Computed values

* ordered Si0.5Ge0.5 (space group Pnnm, #58): PBEsol atomic volume 21.4 Å3/atom
* Ga2AlB2As5 (space group R3m, #160), R3m site ordering, fraction of unlike pairs = 30%: HSE06 atomic volume 19.0 Å3/atom
* Nb3Mn5Co3Ga (space group P3m1, #156): PBEsol atomic volume 12.2 Å3/atom
* C4O2Se4 (space group P21/c, #14), at a pressure of 1.5 GPa: LDA atomic volume 16.1 Å3/atom
* Cs2AuBi (space group Cmcm): PET-OMat-S (machine-learned potential) atomic volume 46.5 Å3/atom
* C6H16CoN10O8 (space group P-1, #2), under biaxial strain of +2.4% in the (001) plane: rVV10 atomic volume 8.9 Å3/atom [measured: unstrained C6H16CoN10O8 (P-1): volume = 8.76 Å³/atom (193 K, diffraction)]
* LaPdCuZn (space group R3m, #160), under biaxial strain of -1% in the (0001) plane: HSE06 atomic volume 20.2 Å3/atom
* Ni5CoPd3Pt (space group Pmm2, #25): EAM (force field) atomic volume 12.6 Å3/atom
* α-MoB2, under biaxial strain of +3% in the (11-20) plane: r2SCAN-L atomic volume 9.2 Å3/atom [measured: unstrained MoB2 (P6/mmm): volume = 8.27 Å³/atom (diffraction)]
* ordered Hg0.5Zn0.5Se (space group Cm, #8), +1.5% strain applied along the [11-20] axis: PET-MAD-S 1.6 (machine-learned potential) atomic volume 26.2 Å3/atom
* Ba2NiAg3Si2 (space group P3m1, #156), at a pressure of 4 GPa: HSE06 atomic volume 22.6 Å3/atom
* A15 Mo3Pt: r²SCAN atomic volume 15.5 Å3/atom [measured: volume = 15.50 Å³/atom (diffraction)]